Computed values

At the DFT (PBEsol) level, CoCu2In (P4/mmm, tetragonal) (remark: doubtful) shows a density of states within about 0.2 eV of the Fermi level of 0.486 states/eV per atom.

At the DFT (PBE) level, CsB2C6 (Amm2) (+1.6% uniaxial strain along [010], other dimensions held) shows a mean distance to the nearest neighbour of 1.670 Å, a shortest distance from C to its first shell of neighbours of 1.426 Å and a longest distance from C to its first shell of neighbours of 1.546 Å.

At the DFT (PBE) level, Mg3CdZn2O6 (P3m1, trigonal) (+1% (0001) biaxial strain) shows a volume of 13.1 Å³/atom.

According to GFN1-xTB (tight binding), Mo3ReS8 (P-6m2, hexagonal) ((0001)-plane biaxial strain: +2.4%, cell clamped out of plane) (remark: doubtful: it relaxed to a cell whose proportions differ from the given one's by over 8%) has a calculated band gap of 0.00 eV.

According to DFT (PBEsol), ordered Ta1.5Nb0.5C (P2/m, monoclinic) has a density of states within about 0.4 eV of the Fermi level of 0.330 states/eV per atom.

According to DFT (PBEsol), Sn5Se4Te (C2/m) has an energy of formation of -0.40 eV/atom.

According to SevenNet-0 (machine-learned potential), CsCl-type PdMn (+3% (110) biaxial strain) has a volume of 15.7 Å³/atom. Experiment gives unstrained PdMn (Pm-3m) a volume of 15.63 Å³/atom (diffraction).

At the PET-MAD-S 1.6 (machine-learned potential) level, ZrTi3V2N6 (Pmm2) (-1.6% biaxial strain in the (001) plane) shows a volume of 9.5 Å³/atom.